Calculated properties

According to r2SCAN+rVV10, Cu₈Si in No. 63 has a volume of 11.4 Å³ per atom. According to r2SCAN+rVV10, CsZnInSe3 in Cmcm has a volume of 28.6 Å³ per atom. At the r2SCAN meta-GGA level, BaGe₄O₉ in No. 150 shows a volume of 13.3 Å³ per atom. In the lab, BaGe4O9 (P3) shows a volume of 13.17 Å³/atom (diffraction). At the r2SCAN meta-GGA level, Nb₁₀Ba₉O₃₀ in No. 2 shows a volume of 13.9 Å³ per atom. At the r2SCAN+rVV10 level, Ag₅LaBa₂S₆ in No. 12 shows a volume of 23.5 Å³ per atom. Measurements on it find a volume of 23.47 Å³/atom (diffraction). At the r2SCAN+rVV10 level, MnGaGe in P4/nmm shows a volume of 15.7 Å³ per atom. At the r2SCAN+rVV10 level, InBi₂Te₄ in No. 166 shows a volume of 33.3 Å³ per atom. According to r2SCAN+rVV10, Sn₃Cu₂Pr₂ in No. 63 has a volume of 23.2 Å³ per atom. According to r2SCAN+rVV10, BaNa₁₆Rb₂ in No. 160 has a volume of 44.9 Å³ per atom. According to r2SCAN meta-GGA, Cu₂LuSi₂ in No. 139 has a volume of 15.0 Å³ per atom. According to r2SCAN meta-GGA, CdPdSb in No. 216 has a volume of 21.9 Å³ per atom. At the HSE06 hybrid DFT level, CdAs2 in P41212 shows a volume of 27.6 Å³ per atom. At the r2SCAN meta-GGA level, Ti7Co3 in P63mc shows a volume of 15.2 Å³ per atom. At the r2SCAN+rVV10 level, IrSbSe₄ in No. 12 shows a volume of 24.6 Å³ per atom. At the r2SCAN meta-GGA level, In₃ZnAg₃ in No. 148 shows a volume of 21.4 Å³ per atom. According to r2SCAN+rVV10, Sn₃RbTe₄ in No. 65 has a volume of 33.7 Å³ per atom. At the r2SCAN+rVV10 level, Cd₂₄Hg₇CuSe₃₂ in No. 215 shows a volume of 28.3 Å³ per atom. According to r2SCAN+rVV10, Bi₃Te₂S₂ in No. 12 has a volume of 32.1 Å³ per atom. At the r2SCAN meta-GGA level, fcc Ag shows a volume of 17.3 Å³ per atom. When it is measured, the volume is 17.05 Å³/atom (293 K, diffraction). At the r2SCAN0 level, Sc₁₅Mg₈SbO₃₂ in No. 166 shows a volume of 12.0 Å³ per atom. According to HSE06 hybrid DFT, spinel Sn₃N₄ has a volume of 13.0 Å³ per atom. According to r2SCAN meta-GGA, Cu2CdSnSe2S2 in C2 has a volume of 22.8 Å³ per atom. At the r2SCAN meta-GGA level, NbNd₂KO₆ in No. 12 shows a volume of 15.2 Å³ per atom. At the r2SCAN meta-GGA level, Al₈FeSi₇O₂₈ in No. 1 shows a volume of 10.7 Å³ per atom.